ZrNbF6 (space group Fm-3m); MS0; volume 17.9 Å³ per atom
ScPtNiGa (space group P6_3mc); DFT-r2SCAN; volume 15.7 Å³ per atom
Fe3Ni (space group P2/m); PET-OMat-S (machine-learned potential); volume 11.5 Å³ per atom
Pd3Al (space group I4/mmm); EAM (force field) (remark: doubtful: it relaxed to a cell whose proportions differ from the given one's by over 8%); volume 15.2 Å³ per atom
SrRhIrGe2 (space group I-4m2), +0.5% biaxial strain in the (110) plane; N12; volume 18.5 Å³ per atom
Cu2CdGeTe4 (space group I-42m), +2% uniaxial strain along [001]; DFT-PBEsol; volume 28.0 Å³ per atom
TaFe4Hg (space group F-43m); DFT-HSE06; volume 14.6 Å³ per atom
HfMo3N2 (space group P4mm); DFT-PBEsol; volume 12.3 Å³ per atom
UNi2Ge2 (space group I4/mmm); DFT-PBEsol; volume 15.4 Å³ per atom [experiment: volume = 15.96 Å³/atom (diffraction)]
Zn5S3Se2 (space group R3m), -1.5% uniaxial strain along [0001]; vdW-DF2; volume 22.5 Å³ per atom
CuMo8 (space group I4/mmm), +1.5% uniaxial strain along [110]; DFT-PBEsol; volume 15.1 Å³ per atom
TaCo2 (space group Fd-3m); optB86b-vdW; volume 12.4 Å³ per atom [experiment: volume = 12.59 Å³/atom (diffraction)]
Y2RuPt3Si4 (space group P-4m2); SevenNet-l3i5 (machine-learned potential); volume 17.2 Å³ per atom
La2PdPtAl2N2 (space group P21/m); DFT-r2SCAN; volume 17.5 Å³ per atom
ZrW2SeS5 (space group Cm); rev-vdW-DF2; volume 19.5 Å³ per atom
Mn3Fe2Pt (space group P3m1); DFT-HSE06 (remark: not the ground state); volume 15.3 Å³ per atom